Calculated properties

| Formula | Space group | Case | Theory | Remark | Result | experimental value |
|---|---|---|---|---|---|---|
| Fr2AsOF5 | I4mm | neutral point defect V_F (site 1 of 2), 36-atom cell | HSE06 | - | theoretical E_gap (HOMO-LUMO) 2.445 eV; net spin magnetic moment per cell 1 μ_B; largest local magnetic moment (spin contribution) 0.152 μ_B | - |
| Hf3Ti2Se8Te2 | Cm | sheet, 2 layers | r2SCAN+D3(BJ) | doubtful | work function 5.24 eV | - |
| CuGeP2 | - | film with its surfaces parallel to the (110) planes, about 8 Å thick (on the ordered crystal's own axes), with Sb for the outermost P | PBEsol | - | work function 4.78 eV | - |
| copper silver sulfide | Cmcm | point defect P_S, 1 in 8 | HSE06 | - | theoretical largest gap near EF 0.511 eV; theoretical E_gap (HOMO-LUMO) 0.000 eV | undoped AgCuS (room-temperature orthorhombic (beta), Cmc21): band gap = 0.9 eV (optical diffuse reflectance) |
| Ga6Al2N3As5 | P1 | point defect C_N (site 2 of 3), 1 in 6 | BLYP+D3 | doubtful: it includes the strain energy of another functional's geometry | substitution energy E_sub 1.94 eV | - |
| MnB2GeO6 | R-3 | neutral point defect V_O, 40-atom cell | r2SCAN | - | average outward breathing displacement of the defect's nearest neighbours -0.151 Å; maximum host-atom displacement 0.284 Å | - |
| Mo2As3 | P21/m | - | LDA | doubtful: it includes the strain energy of another functional's geometry | formation energy per atom -0.22 eV/atom | - |
| MgCdZn4O6 | C2/m | - | PBEsol | - | hole effective mass (harmonic mean over directions) 0.992 m_0; isotropic shear modulus μ (Hill approximation) 65.61 GPa; Hill Young's modulus EH 173.6 GPa; isotropic Poisson ratio (VRH) 0.323; longitudinal sound velocity vl (polycrystalline) 6.136 km/s | - |
| Cr2ZnC | P63/mmc | neutral point defect V_C, 32-atom cell, from the pure elements | MACE-MPA-0 (machine-learned potential) | - | defect formation energy 1.14 eV | - |
| (010) Y5ZrSb6 surface | C2/m | 12.8 Å film | HSE06 | - | electronic density of states near the Fermi level (within about 0.2 eV) 0.242 states/eV per atom | - |
| BaGa2O4 | P6322 | - | M08-SO | - | theoretical electronic band gap 6.96 eV | - |
| Hf4C2SiGe | P-6m2 | (11-20) surface, 8.1 Å film | rev-vdW-DF2 | - | work function 3.59 eV | - |